Calculated properties

Compound & Symmetry & Method & Formation energy per atom [eV atom⁻¹] & lab value \\
\hline
orthorhombic Y-Pd-Ga compound Y2PdGa & Imma, orthorhombic & r2SCAN & -0.8 & - \\
Os4GeSi7 & Cc & r2SCAN & -0.4 & - \\
trigonal K2Na4BaSr2O6 & P-3m1, trigonal & r2SCAN+rVV10 & -1.9 & - \\
monoclinic Ca3Gd9Al13Si7O44N4 & C2, monoclinic & r2SCAN & -3.2 & - \\
rhombohedral lithium molybdenum nitride (LiMoN2) & R3m, rhombohedral & r2SCAN & -0.6 & LiMoN2 (R3): formation enthalpy = -390 kJ/mol, or -1 eV/atom (high-temperature calorimetry) \\
La2MgTiO6 & P21/c & PBEsol & -3.3 & - \\
monoclinic ZrTiGeSi3 & C2, monoclinic & PBEsol & -0.6 & - \\
trigonal lithium calcium oxide (Li10Ca2O7) & P-3m1, trigonal & r2SCAN & -2.2 & - \\
hexagonal scandium cobalt aluminum silicide (ScCo3Al6Si2) & P6/mmm, hexagonal & r2SCAN & -0.2 & - \\
monoclinic scandium tantalum carbide (Sc4TaC4) & C2/m, monoclinic & r2SCAN & -0.7 & - \\
monoclinic NH4TlGe2Cl6 & Pc, monoclinic & r2SCAN+rVV10 & -0.9 & - \\
monoclinic Mo3O2S4 & Cm, monoclinic & r2SCAN & -1.3 & - \\
tetragonal potassium thallium bromide (KTlBr4) & I4mm, tetragonal & r2SCAN+rVV10 & -1.0 & - \\
MgTiO2 & P63/mmc & r2SCAN & -2.8 & - \\
orthorhombic neodymium nickel oxide (Nd2NiO4) & Immm, orthorhombic & r2SCAN+U & -2.9 & - \\
triclinic Ag16Hg7PdGe8S32 & P1, triclinic & r2SCANh & -0.3 & - \\
tetragonal Zr5CN4 & I4/m, tetragonal & r2SCAN & -1.8 & - \\
CdCl2-type NiI2 & R-3m & r2SCAN & -0.3 & formation enthalpy = -96.4 kJ/mol (at 298 K, from a review of thermodynamic data) \\
monoclinic CaAlGeN3 & P21, monoclinic & r2SCAN+rVV10 & -1.1 & - \\
tetragonal magnesium gallium arsenide (Mg3Ga6As8) & P-42m, tetragonal & r2SCAN & -0.4 & - \\
In2GaAl14Sb17 & Cm & r2SCAN+rVV10 & -0.2 & - \\
monoclinic titanium nickel beryllium germanide (Ti47NiBeGe47) & Pm, monoclinic & r2SCAN & -0.6 & - \\
LiMgNiZn3 & P63mc & HSE06 & -0.2 & - \\
Zn7Be24GeTe32 & P-43m & HSEsol & -0.5 & - \\
orthorhombic strontium calcium cadmium oxide (Sr2Ca3CdO6) & Fddd, orthorhombic & r2SCAN & -2.8 & - \\
tetragonal lutetium digermanate & - & r2SCAN & -2.8 & - \\
triclinic CsLa4AlTiTa4O20 & P-1, triclinic & r2SCAN & -3.4 & - \\
LiAsO3 & Pnna & r2SCAN+rVV10 & -1.7 & - \\
rhombohedral K3SrY2Sc6Ni6Bi7Se3 & R3m, rhombohedral & r2SCAN+rVV10 & -1.0 & - \\
cubic scandium nickel arsenide (ScNiAs) & F-43m, cubic & HSE06 & -1.1 & - \\
monoclinic zinc beryllium sulfide (Zn23Be2S24) & Cm, monoclinic & r2SCAN & -0.9 & - \\
Ag3CdGa2Te6 & Pm & r2SCAN & -0.3 & - \\